Calculations on VRh (Cmmm, orthorhombic) with DFT-r2SCAN (remark: the magnetic order is undecided) yield a site magnetic moment (max.) of 0.52 Bohr magnetons, a magnetization of 0.00 T, an abs((N_↑ − N_↓)/(N_↑ + N_↓)) at E_F of 0.0 % and an E(lowest non-FM order) − E(FM) of -4 meV per magnetic atom. Calculations on Te2SO7 (Pmn21, orthorhombic) with r2SCAN+D4 yield an exfoliation energy normalised by in-plane area of 43.7 meV/Å^2. With DFT-r2SCAN, we obtain for YRh3B2 (P6/mmm, hexagonal) a mass density of 8.87 g/cm3, an energy relative to the most stable decomposition products of -1 meV per atom, a cohesive energy of 6.24 eV per atom and a D(E_F) of 0.37 per eV per atom. Calculations on CuInTe2 (I-42d) with r2SCAN+rVV10 yield a cell volume per atom of 29.8 Å³/atom. Experimentally, CuInTe2 (I-42d) has a volume of 29.33 Å³/atom (diffraction).